With PBEsol, we obtain for ZrSnSe₄ in P4̄m2, tetragonal an average volume per atom of 24.4 Å3/atom. When Au2Pb (Fd-3m) is measured, the volume is 20.75 Å³/atom (diffraction). Calculations on Au₂Pb in Fd3̄m, cubic with PBE yield an average volume per atom of 22.3 Å3/atom. Calculations on Ga₃P₂As in P3m1, trigonal (under 8 GPa pressure) with PET-MAD-S 1.6 (machine-learned potential) yield an average volume per atom of 19.3 Å3/atom. Calculations on ZrTiN2 in Cmmm with PBEsol yield an average volume per atom of 10.6 Å3/atom. Experimentally, unstrained Al2O3 (C2/m) has a volume of 9.37 Å³/atom (diffraction). With rigid-ion Morse (force field), we obtain for θ-Al2O3 in C2/m (+0.8% uniaxial strain along [010]) an average volume per atom of 9.0 Å3/atom. With PBEsol, we obtain for HfZrTi₂Ge₄Si₄ in C2, monoclinic ([100] axis strained uniaxially by -2.4%) an average volume per atom of 15.5 Å3/atom. With PBEsol, we obtain for MnN in Fm3̄m, cubic (remark: not the ground state) an average volume per atom of 8.3 Å3/atom. Calculations on CuSn₃O₄ in P4mm, tetragonal (+0.5% (001) biaxial strain) with rev-vdW-DF2 yield an average volume per atom of 16.8 Å3/atom. Calculations on Sc₃PbC in Pm3̄m, cubic (-0.75% (001) biaxial strain) with PET-MAD-S 1.6 (machine-learned potential) yield an average volume per atom of 18.6 Å3/atom. With PBE, we obtain for Cs₃Cl₂I in P6̄m2, hexagonal an average volume per atom of 49.1 Å3/atom. Calculations on delafossite PdCoO₂ (-1% (0001) biaxial strain) with PET-OMAD-S (machine-learned potential) yield an average volume per atom of 9.9 Å3/atom. With PBEsol, we obtain for RhCo7 in Fmmm an average volume per atom of 11.0 Å3/atom. With r²SCAN, we obtain for TiTaNb₂Co₈ in R3m, rhombohedral (+1.5% (0001) biaxial strain) an average volume per atom of 12.5 Å3/atom. With PBE, we obtain for LaTiNO2 in Pmma (at 10 GPa) an average volume per atom of 11.9 Å3/atom. Calculations on TiTaCSi in R3m, rhombohedral with PET-OMAD-S (machine-learned potential) yield an average volume per atom of 13.2 Å3/atom. With PET-MAD-S 1.6 (machine-learned potential), we obtain for CoCuSn2 in P-3m1 (-1% biaxial strain in the (11-20) plane) an average volume per atom of 17.5 Å3/atom.